DFT results

ZnHgBeS3 [Imm2, No. 44] | r²SCAN | computed band-gap energy: 1.71 eV
MoCrTa2 [P4/mmm, No. 123] | r²SCAN+rVV10 | computed band-gap energy: 0.00 eV
Al4Pd2Sc3 [P-6, No. 174] | rev-vdW-DF2 | computed band-gap energy: 0.00 eV
TmCsS2 [R-3m, No. 166], under biaxial strain of +2% in the (0001) plane | r²SCANh | computed band-gap energy: 0.00 eV
Ba2CoPtN [P4/mmm] | HISS | computed band-gap energy: 0.00 eV
ordered In0.125Ga0.875Te0.375Se0.625 [P3m1, No. 156], under biaxial strain of +1.5% in the (0001) plane | r²SCAN+D3(BJ) | computed band-gap energy: 0.45 eV
AuNb2 [I4/mcm, No. 140] | r²SCAN | computed band-gap energy: 0.00 eV
Zn3Ni2Ti [P4/mmm, No. 123] | PBEsol | computed band-gap energy: 0.00 eV
Ti2Co3Al3 [P4mm] | PBEsol+DMFT | computed band-gap energy: 0.00 eV
Pd2Zr3Si3 [Cmcm, No. 63], constrained to the Zr3Co2Si3 lattice | PBEsol | computed band-gap energy: 0.00 eV
ZrTi2BaO6 [P4/mmm, No. 123] | rMS-RPBEl | computed band-gap energy: 0.00 eV
Al5NAs2Sb2 [Cm], at 0.5 GPa | PBEsol+SOC | computed band-gap energy: 0.00 eV
PtIr6 [C2/m, No. 12] | optB86b-vdW | computed band-gap energy: 0.00 eV
ordered K2Na0.25Li0.75Sb [Imm2, No. 44] | GW (G0W0@r²SCAN) | computed band-gap energy: 1.38 eV
L12 Pd3Ti, under biaxial strain of -2% in the (111) plane | HSEsol | computed band-gap energy: 0.00 eV
Ca2TaCo4Si3 [P-4m2], on the lattice of Ca2TaIr4Si3 | MS2 | computed band-gap energy: 0.00 eV
CuBa3 [Cmmm, No. 65] | PBEsol | computed band-gap energy: 0.00 eV
InSCl [R3m, No. 160] | M06-HF | computed band-gap energy: 8.34 eV
ordered ZrPtSn0.25Ge0.25Si0.5 [Pm, No. 6], -1.2% [001] uniaxial strain | GW (G0W0@r²SCAN) | computed band-gap energy: 1.54 eV
ordered Hf0.75Zr0.25Fe2 [R3m, No. 160] | HSE06 | computed band-gap energy: 0.00 eV
ordered Cs0.5K0.5IO3 [Pm, No. 6] | GLLB-SC | computed band-gap energy: 4.79 eV
GeFBr [C2/m, No. 12] | r²SCAN+rVV10 | computed band-gap energy: 2.97 eV
Pb2Ag6Ca [P4/mmm, No. 123] | HSE06 | computed band-gap energy: 0.00 eV
tetradymite Bi2STe2 | rev-vdW-DF2 | computed band-gap energy: 0.17 eV [measured: band gap = 0.22 eV (polycrystal, from the Seebeck coefficient against temperature)]
In2Al3NSb4 [R3m] | r²SCAN | computed band-gap energy: 0.00 eV
Cd3BeMg2Se6 [P3m1, No. 156] | PBEsol | computed band-gap energy: 0.98 eV
VNi2Te6 [C2/m] | BEEF-vdW | computed band-gap energy: 0.00 eV
SnPbK2GeS4 [Cm, No. 8], constrained to the K2PbSnGeSe4 lattice | PBEsol | computed band-gap energy: 0.92 eV
Pd2Co [C2/m, No. 12], spin-polarized, FM | HSE06 | computed band-gap energy: 0.00 eV
α-cristobalite SiO2 [P41212] | evGW0@r²SCAN | computed band-gap energy: 9.24 eV [measured: SiO2 (phase not stated): band gap = 9.0 eV (indirect)]
NaAu3ZrTe4 [Ima2] | PBEsol (remark: doubtful: the gap is so narrow that the bands may be crossed or inverted) | computed band-gap energy: 0.05 eV
CdPb3S4 [Imma, No. 74] | sX-LDA | computed band-gap energy: 0.94 eV